- CuCdSe2O6 (space group P21/c, No. 14): PBE0 μ_spin(Cu) 0.75 μ_B
- AlSrLiF6 (LiSAF): r2SCAN+D4 length of lattice vector a 5.047 Å, c 10.269 Å [experiment: a = 5.084, c = 10.21 Å (LiCaAlF6 type)]
- L12 Pd3Fe (space group Pm-3m, No. 221): DFT-HSE06 length of lattice vector a 3.869 Å [experiment: a = 3.854 Å (AuCu3 type, 298 K, ordered, long-time annealed, before hydrogen uptake, X-ray powder diffraction)]
- CuCs2Cl4 (space group Pnma, No. 62): rev-vdW-DF2 volume per atom 32.0 Å3/atom [experiment: volume 32.85 Å³/atom (diffraction)]